First-principles data

## vacancy-ordered double perovskite Rb$_2$MoBr$_6$
r2SCAN+U+rVV10 results
volume: 32 Å³ per atom

## SrSnF$_6$ (space group R$\bar{3}$, #148)
r2SCAN results
volume: 20 Å³ per atom

## Ti$_3$C$_2$ (space group Fddd, #70)
r2SCAN results
volume: 12 Å³ per atom

## HfZr$_3$Ir$_2$ (space group Pmc2$_1$, #26)
r2SCAN results
volume: 20 Å³ per atom

## Pd8In2Al (space group Immm)
r2SCAN results
volume: 16 Å³ per atom

## La$_5$Ge$_2$Bi (space group I4/mcm, #140)
r2SCAN results
volume: 32 Å³ per atom

## BaZrH$_2$Cl$_8$ (space group P$\bar{1}$, #2)
r2SCAN+rVV10 results
volume: 26 Å³ per atom

## ZrCoSi2 (space group Immm)
r2SCAN results
volume: 15 Å³ per atom

## Sc(NH$_3$)Br$_3$ (space group P$\bar{1}$, #2)
r2SCAN+rVV10 results
volume: 19 Å³ per atom
lab value: volume = 19.62 Å³/atom (293 K, diffraction)

## Rb$_2$MnU$_3$O$_{12}$ (space group R$\bar{3}$m, #166)
r2SCAN+U results
volume: 17 Å³ per atom

## Pd4Au3In4 (space group Immm)
r2SCAN results
volume: 18 Å³ per atom

## weberite-type Ag2NiCrF7 (space group Imma)
r2SCAN+U results
volume: 13 Å³ per atom

## SnCl4·5H2O (space group C2/c)
r2SCAN+rVV10 results
volume: 12 Å³ per atom
lab value: volume = 12.80 Å³/atom (diffraction)

## La$_2$YIr$_2$ (space group P4/mbm, #127)
r2SCAN results
volume: 25 Å³ per atom

## Sr8InSn2 (space group C2/m)
r2SCAN results
volume: 41 Å³ per atom

## NaLi2SiF8 (space group P2/m)
r2SCAN results
volume: 11 Å³ per atom

## VMoRhIr (space group Pmmm, #47)
r2SCAN results
volume: 14 Å³ per atom

## KAgOsBr$_6$ (space group P312, #149)
r2SCAN+rVV10 results
volume: 32 Å³ per atom

## Ba$_2$Ga$_5$Al$_3$ (space group Ibam, #72)
r2SCAN results
volume: 23 Å³ per atom

## Zr3SiSe3 (space group I4132)
r2SCAN results
volume: 22 Å³ per atom

## Nb$_4$CoPt$_3$ (space group Pmm2, #25)
r2SCAN results
volume: 16 Å³ per atom

## CsTlRhF$_6$ (space group P312, #149)
r2SCAN results
volume: 22 Å³ per atom

## La$_8$As$_4$PSe$_3$ (space group R$\bar{3}$m, #166)
r2SCAN+rVV10 results
volume: 29 Å³ per atom

## K$_3$TmNb$_2$O$_8$ (space group P$\bar{3}$m1, #164)
r2SCAN results
volume: 17 Å³ per atom

## PdHf$_3$S$_6$ (space group R$\bar{3}$, #148)
r2SCAN results
volume: 21 Å³ per atom

## SrRuCuGe$_2$ (space group I$\bar{4}$m2, #119)
r2SCAN results
volume: 19 Å³ per atom

## Pd5Ag2Sn (space group I4/mmm)
r2SCAN results
volume: 16 Å³ per atom

## KIBr$_4$ (space group I4/mcm, #140)
r2SCAN+rVV10 results
volume: 36 Å³ per atom

## Ti$_2$Co$_3$Sn (space group P$\bar{3}$m1, #164)
r2SCAN results
volume: 14 Å³ per atom

## ZrPd$_2$Au (space group Pmmn, #59)
r2SCAN results
volume: 17 Å³ per atom

## YbHgSn (space group P6$_3$mc, #186)
r2SCAN results
volume: 26 Å³ per atom

## Nb$_{12}$Sn$_3$As (space group Pmmm, #47)
r2SCAN results
volume: 18 Å³ per atom